Computed values

In experiments on BP (F-43m), the volume is 11.68 Å³/atom (diffraction). r2SCAN+D3(BJ) predicts that zinc-blende boron monophosphide has a volume per atom of 11.5 Å³ per atom.
PBE+D3 predicts that monoclinic indium(II) selenide (remark: doubtful: it relaxed to a cell whose proportions differ from the given one's by over 8%) has a volume per atom of 28.0 Å³ per atom.
SevenNet-0 (machine-learned potential) predicts that orthorhombic CdZn<sub>2</sub>O<sub>3</sub> (Cmc2<sub>1</sub>) has a volume per atom of 13.8 Å³ per atom.
MACE-MPA-0 (machine-learned potential) gives hexagonal Ti<sub>3</sub>Co<sub>3</sub>Si<sub>2</sub>Ge (P-6) a volume per atom of 13.2 Å³ per atom.
rigid-ion Morse (force field) predicts that monoclinic GeSiO<sub>4</sub> (P2<sub>1</sub>/c) has a volume per atom of 8.9 Å³ per atom.
In experiments on Ta3Sb (Pm-3n), the volume is 18.24 Å³/atom (diffraction). r²SCAN gives Ta3Sb (Pm-3n) a volume per atom of 18.3 Å³ per atom.
In experiments on Rh (Fm-3m), the volume is 13.75 Å³/atom (diffraction). r²SCAN predicts that face-centered cubic metallic rhodium has a volume per atom of 13.7 Å³ per atom.
Measurements on SiO2 (P3221) find a volume of 12.58 Å³/atom (298 K, diffraction). PBEsol gives alpha-quartz SiO2 (P3221) a volume per atom of 12.9 Å³ per atom.
r²SCAN gives hexagonal LuThAl<sub>6</sub> (P-6m2) a volume per atom of 20.0 Å³ per atom.
r²SCAN gives tetragonal Li<sub>2</sub>Zn<sub>2</sub>AsP (P-4m2) a volume per atom of 16.3 Å³ per atom.
MACE-MPA-0 (machine-learned potential) predicts that orthorhombic Pt<sub>3</sub>Cu (Pmmm) has a volume per atom of 14.8 Å³ per atom.
MACE-MPA-0 (machine-learned potential) gives orthorhombic Sr<sub>2</sub>HfTiO<sub>6</sub> (Amm2) a volume per atom of 13.4 Å³ per atom.
PBEsol predicts that tetragonal Ba<sub>2</sub>HfPbO<sub>6</sub> (P4/mmm) has a volume per atom of 15.0 Å³ per atom.
PBEsol gives monoclinic Mn<sub>2</sub>VPO<sub>7</sub> (Cm) a volume per atom of 11.6 Å³ per atom.
PBEsol predicts that hexagonal lithium persulfide (P6<sub>3</sub>/mmc) has a volume per atom of 15.8 Å³ per atom.
LDA gives rhombohedral InSbTe<sub>3</sub> (R3m) a volume per atom of 30.4 Å³ per atom.
rev-vdW-DF2 gives CoSO (P3m1) a volume per atom of 11.9 Å³ per atom.
EAM (force field) gives orthorhombic PdPb<sub>4</sub> (Ccce) a volume per atom of 28.9 Å³ per atom.
SevenNet-l3i5 (machine-learned potential) predicts that trigonal MgCdZnO<sub>3</sub> (P3m1) has a volume per atom of 11.1 Å³ per atom.
Experimentally, MoP (P-6m2) has a volume of 14.35 Å³/atom (diffraction). PBE predicts that MoP (P-6m2) has a volume per atom of 14.5 Å³ per atom.
Experiment gives InP (F-43m) a volume of 25.03 Å³/atom (diffraction). PBE predicts that wurtzite indium(III) phosphide (P6<sub>3</sub>mc) has a volume per atom of 26.5 Å³ per atom.
PBE predicts that rhombohedral Li<sub>2</sub>NbBiO<sub>6</sub> (R-3) has a volume per atom of 11.6 Å³ per atom.
PET-MAD-S 1.6+D3(BJ) (machine-learned potential) gives tetragonal YScInN<sub>3</sub> (I4mm) a volume per atom of 12.8 Å³ per atom.
Experimentally, Cu (Fm-3m) has a volume of 11.50 Å³/atom (diffraction). PBEsol gives fcc copper a volume per atom of 11.3 Å³ per atom.
PBE gives cubic tin(IV) sulfide (Fd-3m) a volume per atom of 24.5 Å³ per atom.
As measured, Co (Fm-3m) has a volume of 11.13 Å³/atom (291 K, diffraction). MACE-MPA-0 (machine-learned potential) predicts that beta-cobalt metal has a volume per atom of 10.9 Å³ per atom.
In the lab, MgO (Fm-3m) shows a volume of 9.33 Å³/atom (298 K, diffraction). LDA gives cubic magnesia (Fm-3m) a volume per atom of 9.1 Å³ per atom.
MACE-MPA-0+D3(BJ) (machine-learned potential) predicts that monoclinic Ga<sub>2</sub>TeSe (Cm) has a volume per atom of 26.9 Å³ per atom.
PET-OMat-S (machine-learned potential) gives rhombohedral GdYSb<sub>2</sub> (R-3m) a volume per atom of 30.4 Å³ per atom.
Measurements on TaNO (C2/m) find a volume of 13.51 Å³/atom (diffraction). MACE-MPA-0 (machine-learned potential) predicts that monoclinic TaNO (C2/m) has a volume per atom of 13.9 Å³ per atom.
r²SCAN gives orthorhombic K<sub>4</sub>Ag<sub>2</sub>NbVS<sub>8</sub> (F222) a volume per atom of 27.1 Å³ per atom.
PBE predicts that Al4TeSeS2 (Pm) has a volume per atom of 27.1 Å³ per atom.